Calculated properties

Formula  Space group  System  Theory  Remark  Result  experiment
MoReTe4  P-6m2  at 3 GPa  rVV10  -  theoretical band gap 0.00 eV  -
orthorhombic Ni$_2$Ge  Pnma  biaxially strained by -2% in the (100) plane  PET-OMat-S (machine-learned potential)  -  volume 11.8 Å³ per atom  -
rock-salt ScSe  Fm-3m  -  PBE+D3(BJ)  -  formation energy -1.68 eV per atom  -
tetragonal RuPdZnPb  P4mm  biaxially strained by +1.6% in the (001) plane  PBE  -  density of states within about 0.2 eV of the Fermi level 0.443 states/eV per atom; mean Fermi velocity 4.688 10⁵ m/s; energy relative to the unstrained cell 4.716 meV/atom; mean in-plane stress, positive in tension 2.655 GPa  -
monoclinic TaW$_7$  P2/m  -  PBEsol  -  volume 15.9 Å³ per atom  -
tetragonal ordered Hf$_{0.25}$Zr$_{0.5}$Ti$_{0.25}$O$_2$  I-42m  ε$_{biax}$ = -3% in the (110) plane, all other strains zero  PBEsol  without LO-TO splitting  highest zone-center phonon 761 cm⁻¹  -
rhombohedral Zr$_5$C$_2$N$_3$  R-3m  biaxially strained by -2.4% in the (0001) plane  PBEsol  -  density of states within about 0.2 eV of the Fermi level 0.254 states/eV per atom; energy relative to the unstrained cell 23.95 meV/atom; mean in-plane stress, positive in tension -13.32 GPa  -
tetragonal NaGaF$_4$  I-4m2  -  PBE  without LO-TO splitting  highest zone-center phonon 587 cm⁻¹  -
trigonal SrAs$_2$O$_6$  P-31m  pressurized to 4 GPa  GW (G₀W₀@PBE)  -  theoretical smallest direct gap 6.772 eV  -
monoclinic Sr$_3$Si$_2$As$_4$  C2/c  -  r2SCAN  -  lowest optical phonon at the zone centre (negative if imaginary) 58.26 cm⁻¹  -
trigonal ordered InP$_{0.5}$Sb$_{0.5}$  P3m1  -  SevenNet-l3i5 (machine-learned potential)  without LO-TO splitting  highest zone-center phonon 298 cm⁻¹  -
ScAlTa2O8  Imm2  -  PBE  -  volume 11.4 Å³ per atom  -
tetragonal BaCuHfO$_4$  I4mm  -  MACE-MPA-0 (machine-learned potential)  -  volume 13.8 Å³ per atom  -
orthorhombic Mn$_3$FePd$_3$Ni  Imm2  [100] axis strained by +3%, remaining dimensions unchanged  AM05  not the ground state  magnetic moment 2.05 μB per atom  -
orthorhombic LiAuO  Fddd  -2.25% uniaxial deformation along [100]  HSE06@PBE  -  theoretical smallest direct gap 1.438 eV  -
ZrO2  Pca21  -0.8% uniaxial strain along [001]  PBE  without LO-TO splitting  highest zone-center phonon 699 cm⁻¹  unstrained ZrO2 (monoclinic, P21/c): highest zone-centre phonon = 753 cm⁻¹ (powder, Raman spectroscopy)
rock-salt ScN  Fm-3m  +2% biaxial strain in the (001) plane  SevenNet-l3i5 (machine-learned potential)  -  lowest optical phonon at the zone centre (negative if imaginary) 271.4 cm⁻¹  -
monoclinic NbWTiVO$_8$  Cm  -  MACE-MPA-0 (machine-learned potential)  -  volume 13.6 Å³ per atom  -
hexagonal GeTe  P6$_3$/mmc  -  PBEsol  doubtful  density of states within about 0.2 eV of the Fermi level 0.121 states/eV per atom  -
InN  F-43m  +2% uniaxial strain along [111]  PBEsol  -  lowest optical phonon at the zone centre (negative if imaginary) 440.9 cm⁻¹  -
trigonal GeBi$_4$Te$_7$  P-3m1  -2.25% uniaxial deformation along [1-100]  LDA  -  theoretical band gap 0.40 eV  unstrained GeBi4Te7 (P-3m1): band gap = 0.21 eV (powder, temperature dependence of resistivity in the intrinsic region)
monoclinic ReMo₃S₄Te₄  Pm, monoclinic  at 0.5 GPa  rev-vdW-DF2  -  volume 21.0 Å³ per atom  -
rhombohedral LaAlGa$_2$O$_6$  R3  -  MACE-MPA-0 (machine-learned potential)  -  elastic constant C44 50.49 GPa; Poisson's ratio (Hill average) 0.329; longitudinal speed of sound in a polycrystal 6.495 km/s; transverse speed of sound in a polycrystal 3.280 km/s; elastic Debye temperature 489.7 K  -
C40 CrSi$_2$  -  biaxially strained by -0.75% in the (0001) plane  GW (G₀W₀@PBE)  -  theoretical smallest direct gap 0.696 eV  unstrained CrSi2 (P6222): smallest direct gap = 0.67 eV (optical absorption)